First-principles data

[r2SCAN+rVV10] Ti3TaIn2C2 in P3m1: calculated band gap = 0.0 eV
[r2SCAN] Zr6Co2N in P21/c, #14: calculated band gap = 0.0 eV
[HSE06] Ba3CaZr4O12 in I4mm, #107: calculated band gap = 4.8 eV
[HSE06] Ba7MgGa32O56 in C2, #5: calculated band gap = 4.0 eV
[HSE06] GaAl3O6 in P-1: calculated band gap = 5.8 eV [experiment: GaAl3O6 (alloy, R-3c): band gap = 7.88 eV (film, XPS energy-loss onset)]
[HSE06] CuAu-ordered In0.5Ga0.5Sb: calculated band gap = 0.4 eV [experiment: In0.5Ga0.5Sb (alloy, F-43m): band gap = 0.34 eV]
[GW (G0W0 from r2SCAN)] LuInO3 in P63cm, #185, start: r²SCAN: calculated band gap = 3.8 eV
[HSE06] Y8Sc23CrO48 in P2, #3: calculated band gap = 4.5 eV